* Lu4Si3GeO14 [R-3m]: LDA theoretical band gap 4.30 eV
* MnP-type ZrTe [Pnma], +4.5% shear strain between [010] and [001]: PET-MAD-S 1.6 (machine-learned potential) E$_{strain}$ 5.974 meV atom⁻¹, shear stress σ$_s$ 1.705 GPa
* C10H6O6 [C2/c], at 1.5 GPa: DD-PBE0 theoretical band gap 4.28 eV
* Zn3PdGa2Al3 [P-62m]: r²SCAN (remark: without LO-TO splitting) highest Γ-point phonon frequency 280 1/cm
* Hf7P3 [P63mc]: LDA theoretical band gap 0.00 eV
* Mg2SSe [Pmmn]: r²SCAN cell volume per atom 18.9 Å^3/atom
* WTi$_2$S$_2$Se$_4$ [P3m1, no. 156], -1% biaxial strain in the (0001) plane: r2SCAN+D3(BJ) cell volume per atom 20.8 Å^3/atom
* InGaBi2 [C2/m]: PBEsol formation energy per atom 0.04 eV per atom
* Na$_2$ThSb$_2$ [P$\bar{3}$m1, no. 164], +2.25% shear strain between [1-100] and [11-20]: r²SCAN (remark: doubtful) effective mass of electrons 0.65 m₀
* TaVAl$_6$ [Cmmm, no. 65], +2% biaxial strain in the (010) plane: r²SCAN longest V bond length in the first coordination shell 2.867 Å, ε$_{zz}$ (z normal to the (010) plane) -0.491 %
* SrTiIrGa [F$\bar{4}$3m, no. 216]: PET-OMAD-S (machine-learned potential) cell volume per atom 17.6 Å^3/atom
* ordered Ca$_2$NBr$_{0.5}$I$_{0.5}$ [R$\bar{3}$m, no. 166]: PBEsol reciprocal of the direction-averaged inverse hole effective mass 0.593 m₀, G$_{Hill}$ 37.67 GPa, VRH-averaged elastic modulus E 92.97 GPa, c$_{11}$ 123.3 GPa, c$_{12}$ 36.62 GPa
* CsPdAu$_3$C$_6$N$_6$ [P312, no. 149]: LDA theoretical band gap 0.00 eV
* TiCoCu [I4mm, no. 107], +2.4% biaxial strain in the (001) plane, other dimensions held: PBEsol net magnetization 0.13 μB per atom
* Ti3IrNi3Si5 [R3m], +2% biaxial strain in the (0001) plane, other dimensions held: r²SCAN N(E) within ~0.4 eV of E$_F$ 0.433 states/eV per atom, E$_{strain}$ 12.31 meV atom⁻¹, avg. in-plane stress (+ = tension) 6.762 GPa
* UNi$_4$Zn [F$\bar{4}$3m, no. 216], +1.6% biaxial strain in the (001) plane: r2SCAN+SOC cell volume per atom 13.3 Å^3/atom
* ordered In$_{0.5}$Ga$_{0.5}$P [P3m1, no. 156], -4.5% biaxial strain in the (0001) plane, other dimensions held: PBEsol E$_{strain}$ 56.62 meV atom⁻¹, avg. in-plane stress (+ = tension) -9.647 GPa
* TaCu5 [P-62m]: rev-vdW-DF2 cell volume per atom 12.7 Å^3/atom
* InIrLi$_2$ [I4/mmm, no. 139]: r²SCAN (remark: doubtful) average distance from each atom to its closest neighbor 2.753 Å, lattice parameter c 7.954 Å
* Pt$_5$PdGe$_3$ [Amm2, no. 38]: PET-OMat-S (machine-learned potential) min. optical phonon freq. at Γ (imag. as negative) 45.48 1/cm
* Li2CdSTe [P3m1], +3% biaxial strain in the (0001) plane: HSE06 lattice parameter a 4.432 Å, lattice parameter c 6.832 Å, mass per unit volume 4.087 g/cm³, average distance from each atom to its closest neighbor 2.651 Å, d$_{min}$(Cd–first shell) 2.521 Å, longest Cd bond length in the first coordination shell 2.824 Å
* YScMg$_6$ [P4/mmm, no. 123]: N12 N(E) within ~0.2 eV of E$_F$ 0.930 states/eV per atom
* tetragonal zircon bismuth vanadate, -0.8% biaxial strain in the (100) plane: PBEsol cell volume per atom 14.1 Å^3/atom [experiment: unstrained BiVO4 (I41/amd): volume = 14.63 Å³/atom (diffraction)]
* ordered Mg$_2$SnS$_{0.5}$Te$_{2.5}$ [P3m1, no. 156]: r²SCAN cell volume per atom 27.1 Å^3/atom